Computed values

1. trigonal Hf2ZrSe3Te3 in P3m1, Ti-on-Hf substitution (site 2 of 2), 1 out of 8: PBE+D3(BJ) lattice constant a 3.780 Å, lattice constant c 19.08 Å, mean distance from the doped site to its 6 nearest neighbours 2.697 Å, change in volume per atom -1.176 %
2. orthorhombic ordered Sn0.125Si0.875 in Amm2, Al-on-Sn substitution, 1 out of 4: DFT (r2SCAN) lattice constant a 3.901 Å, lattice constant b 7.881 Å, lattice constant c 11.18 Å, mean distance from the doped site to its 4 nearest neighbours 2.412 Å, change in volume per atom -1.165 %
3. cubic ordered GaSb0.75P0.25 in P-43m, Te-on-Sb substitution, with 8.33% tellurium: DFT-PBEsol lattice constant a 5.963 Å, mean distance from the doped site to its 4 nearest neighbours 2.723 Å, change in volume per atom 1.038 %
4. HfSeTe in P-6m2, W substituting for Hf (next to 6 Se), 1 in 8: rev-vdW-DF2 lattice constant a 3.694 Å, lattice constant c 13.44 Å, mean distance from the doped site to its 6 nearest neighbours 2.598 Å, change in volume per atom -3.075 %
5. trigonal Ir2AlSi2 in P-3m1, Cu-on-Ir substitution, with 25% copper: DFT-PBEsol lattice constant a 4.155 Å, lattice constant c 4.875 Å, mean distance from the doped site to its 8 nearest neighbours 2.531 Å, change in volume per atom -0.477 %
6. tetragonal ThPt2Si2 in P4/nmm: DFT (r2SCAN) lattice constant a 4.276 Å, lattice constant c 9.803 Å, density 12.57 g/cm³, mean distance to the nearest neighbour 2.610 Å, shortest distance between two atoms 2.436 Å; vs experiment: a = 4.255, c = 9.784 Å (diffraction)
7. monoclinic K2NaInP2 in C2/c: DFT-PBE lattice constant a 9.440 Å, lattice constant b 15.04 Å, lattice constant c 6.677 Å
8. PdTa2S2Se4 in C2/m: PBE+D3(BJ) lattice constant a 12.08 Å, lattice constant b 3.315 Å, lattice constant c 10.41 Å, density 7.607 g/cm³, mean distance to the nearest neighbour 2.466 Å, β of the conventional cell 117.3 °
9. orthorhombic ordered Hf0.25Ti0.75O2 in Amm2, F-on-O substitution (site 5 of 6), with 12.5% fluorine: DFT-PBEsol lattice constant a 3.687 Å, lattice constant b 6.403 Å, lattice constant c 10.90 Å, mean distance from the doped site to its 2 nearest neighbours 1.967 Å, change in volume per atom -3.200 %
10. trigonal Hf4Al2CN in P-3m1: DFT-PBEsol lattice constant a 3.209 Å, lattice constant c 14.20 Å, density 10.41 g/cm³, mean distance to the nearest neighbour 2.410 Å, shortest distance between two atoms 2.229 Å
11. monoclinic ordered Ga0.6Al0.4P0.6As0.4 in Cm, Mg-on-Al substitution (next to 2 As and 2 P), with 16.7% magnesium: DFT (r2SCAN) lattice constant a 13.09 Å, lattice constant b 3.915 Å, lattice constant c 9.636 Å, mean distance from the doped site to its 4 nearest neighbours 2.515 Å, change in volume per atom 0.963 %
12. Hf2ZrS5Se in P3m1, Cl substituting for Se, 1 in 4: r²SCAN+D3(BJ) lattice constant a 3.644 Å, lattice constant c 17.74 Å, mean distance from the doped site to its 3 nearest neighbours 2.643 Å, change in volume per atom -0.804 %
13. tetragonal ordered Sc0.5In0.5N in P4/mmm, C-on-N substitution (next to 2 In and 4 Sc), 1 out of 16: DFT-PBEsol lattice constant a 3.234 Å, lattice constant c 4.588 Å, mean distance from the doped site to its 6 nearest neighbours 2.288 Å, change in volume per atom 0.507 %
14. monoclinic SnSi5C6 in Pm, Ga-on-Si substitution (site 1 of 5), 1 out of 10: DFT-PBEsol lattice constant a 5.512 Å, lattice constant b 3.161 Å, lattice constant c 7.812 Å, mean distance from the doped site to its 4 nearest neighbours 2.011 Å, change in volume per atom 1.418 %
15. trigonal ordered Cd0.5Hg0.5Te in P3m1, Al-on-Hg substitution, with 11.1% aluminum: DFT-PBE lattice constant a 4.696 Å, lattice constant c 7.600 Å, mean distance from the doped site to its 4 nearest neighbours 2.689 Å, change in volume per atom -0.192 %
16. orthorhombic Cs2Rb in Fmmm: DFT-PBEsol lattice constant a 7.053 Å, lattice constant b 7.548 Å, lattice constant c 22.54 Å